We ran PBEsol+U on Gd3RhZn2 [P4/mmm] and found that its electronic density of states near the Fermi level (within about 0.2 eV) is 0.656 states/eV per atom, its near-E_F spin polarization is -1.00 % and its largest local spin magnetic moment μ_spin is 7.059 Bohr magnetons.
We ran HISS on rhombohedral AgCd [#166] and found that its electronic density of states near the Fermi level (within about 0.2 eV) is 0.240 states/eV per atom.
When orthorhombic AlTaW4 [#65] is calculated with PBEsol, the compression modulus is 248 GPa.
We ran MACE-MPA-0+D3(BJ) (machine-learned potential) on rhombohedral Ba2Br6KNa [#146] and found that its formation enthalpy is -2.23 eV/atom.
We ran r2SCAN on rhombohedral As2BrCa4I [#166] ([11-20]–[1-100] shear strain: +3%) and found that its mean NN distance is 2.984 angstrom, its minimum first-shell distance around I is 3.375 angstrom and its longest I bond length in the first coordination shell is 3.425 angstrom.
When monoclinic N2O2Te3 [#15] is calculated with rVV10, the formation enthalpy is 0.14 eV/atom.
When CdHgZn2Se4 [P3m1] (at 4 GPa) is calculated with HSE06, the mean atomic volume is 24.5 Å3/atom.
We ran PET-OMAD-S (machine-learned potential) on trigonal Ag2CaTe2 [#164] and found that its shear modulus (VRH average) is 12.48 GPa, its Hill Young's modulus E_H is 34.43 GPa, its C11 is 73.82 GPa, its C12 is 38.58 GPa, its C13 is 34.16 GPa and its C33 is 67.32 GPa.
We ran HSE06 on rhombohedral Br2Li4NNa [#166] and found that its Debye temperature from elastic constants is 352.9 K.
We ran SevenNet-0 (machine-learned potential) on orthorhombic AsGa2In2Sb3 [#25] (-2% isotropic strain within the (100) plane) and found that its mean atomic volume is 30.9 Å3/atom.
When orthorhombic auric oxide (Au2O3) [#43] is calculated with r2SCAN, the volumetric mass density is 11.08 g/cc, the mean NN distance is 1.978 angstrom, the cell parameter a is 10.54 angstrom, the length of lattice vector b is 12.87 angstrom, the c lattice constant is 3.910 angstrom and the average nearest-neighbor distance at the 4-coordinate Au site is 2.018 angstrom. In the lab, it shows a density of 11.33 g/cm³ and a = 10.52, b = 12.827, c = 3.838 Å (diffraction, on the paper's own axes).
We ran PBEsol on rhombohedral AlAs2Ga3Sb2 [#160] (uniaxial [1-100] strain of +2%, laterally clamped) and found that its mean NN distance is 2.530 angstrom, its minimum first-shell distance around Ga is 2.468 angstrom and its longest Ga bond length in the first coordination shell is 2.662 angstrom.
We ran optPBE-vdW on Zr3Te2 [I4/mmm] and found that its C33 is 34.66 GPa, its C44 is 17.32 GPa and its Poisson's ratio from the Hill-averaged bulk and shear moduli is 0.213.
When tetragonal GeSiTi2Zr2 [#99] (+2% isotropic strain within the (001) plane) is calculated with HISS, the calculated E_gap is 0.00 eV.
When rhombohedral CdPb4STe4 [#166] is calculated with HSE06, the lowest zone-center optical phonon frequency (negative if imaginary) is 23.17 cm⁻¹.
We ran DSH on orthorhombic Ga3N2P [#36] and found that its calculated E_gap is 3.10 eV.
We ran HSE06 on monoclinic AgGaMgS3 [#8] and found that its cell parameter a is 3.875 angstrom, its length of lattice vector b is 5.775 angstrom, its c lattice constant is 6.869 angstrom, its volumetric mass density is 3.726 g/cc, its mean NN distance is 2.344 angstrom and its mean S–neighbor distance (4 nearest neighbors) is 2.438 angstrom.
We ran PET-OMat-S (machine-learned potential) on monoclinic Mg3O4Zn [#12] (pressure: 1.5 GPa) and found that its mean atomic volume is 9.7 Å3/atom.
When monoclinic BiK2S2Se2Y [#10] is calculated with r2SCAN, the static dielectric constant ε_0 is 19.3.
We ran r2SCAN+D3(BJ) on monoclinic Cl6HgPt [#12] (uniaxial [001] strain of +1.5%) and found that its lowest zone-center optical phonon frequency (negative if imaginary) is 48.12 cm⁻¹.
We ran PET-MAD-S 1.6 (machine-learned potential) on trigonal Be3S5SeZn3 [#156] (-2% isotropic strain within the (0001) plane) and found that its mean atomic volume is 16.9 Å3/atom.
When tetragonal Au2I6Ra [#139] is calculated with HSE06, the calculated E_gap is 0.00 eV.
We ran r2SCAN+rVV10 on trigonal STe5Ti3 [#156] and found that its compression modulus is 31 GPa.
We ran r2SCAN on orthorhombic AlRuTi2 [#71] and found that its mean atomic volume is 15.2 Å3/atom.